Calculated properties

At the LDA level, Bi2 Cs2 K2 Zn1 (R-3m) shows a volume of 44.2 Å³/atom. According to r²SCAN, C4 Sc4 Zr1 (I4/m) has a volume of 14.5 Å³/atom. At the GFN1-xTB (tight binding) level, ordered In0.25Al0.75As (Amm2) shows a volume of 22.1 Å³/atom. According to WC, C3 Nb1 Ta2 (P4/nmm) has a volume of 11.1 Å³/atom. According to r²SCAN+D4, RbNaAuAs (Ama2) has a volume of 28.2 Å³/atom. At the HSE level, F6 Y1 Zr1 (Fm-3m) shows a volume of 19.6 Å³/atom. According to PET-OMat-S (machine-learned potential), ordered ZnS0.6Te0.4 (C2) (-1.5% [010] uniaxial strain) has a volume of 23.5 Å³/atom. According to MACE-MPA-0+D3(BJ) (machine-learned potential), Ag1 Li1 O4 Sr2 (P4/mmm) (-3% [001] uniaxial strain) has a volume of 13.7 Å³/atom. According to GGA-PBEsol, zincblende ZnS (F-43m) (biaxial ε_∥ = +1%, (111) plane) has a volume of 19.4 Å³/atom. As measured, unstrained ZnS (F-43m) has a volume of 19.78 Å³/atom (diffraction). At the rev-vdW-DF2 level, Se1 Zn1 (P42/mnm) shows a volume of 24.7 Å³/atom. Experiment gives Se1 Zn1 (F-43m) a volume of 22.55 Å³/atom (diffraction). At the PET-OMAD-S (machine-learned potential) level, AgIrS2 (P-3m1) shows a volume of 16.9 Å³/atom. At the GGA-PBEsol level, SnGe6Si (P3m1) shows a volume of 23.8 Å³/atom. According to r²SCAN+SOC, Ir2 Nb1 (I4/mmm) has a volume of 15.8 Å³/atom. At the r²SCAN level, In3GaAlP5 (Imm2) shows a volume of 23.5 Å³/atom. According to r²SCAN, Al1 As1 La1 P1 (P-4m2) has a volume of 29.0 Å³/atom. According to MEAM (force field), Fe1 Ni1 (Cmmm) has a volume of 11.5 Å³/atom. Measurements on Fe1 Ni1 (P4/mmm) find a volume of 11.49 Å³/atom (diffraction). According to r²SCAN, Hf3TiCN3 (Pmmm) has a volume of 11.3 Å³/atom. According to MACE-MPA-0 (machine-learned potential), Ta2MoNi (P4/mmm) has a volume of 15.7 Å³/atom. At the HSE level, P1 S2 Se2 Tl1 (P1) shows a volume of 28.1 Å³/atom. At the r²SCAN level, Ruddlesden-Popper Ba2ZrO4 (I4/mmm) (biaxial ε_∥ = -3%, (001) plane) shows a volume of 16.3 Å³/atom. In the lab, unstrained Ba2ZrO4 (I4/mmm) shows a volume of 17.16 Å³/atom (diffraction). At the LDA level, LiInS2 (P-4m2) shows a volume of 21.4 Å³/atom. In the lab, LiInS2 (Pna21) shows a volume of 22.43 Å³/atom (diffraction). At the mBEEF level, A15 V3Au (Pm-3n) shows a volume of 14.0 Å³/atom. Experiment gives V3Au (Pm-3m) a volume of 15.57 Å³/atom (diffraction). At the r²SCAN level, Au1 K1 Rb1 Sb1 (Ama2) shows a volume of 36.0 Å³/atom. At the PET-OMat-S (machine-learned potential) level, Al1 In3 N6 Sc2 (P3m1) shows a volume of 11.8 Å³/atom.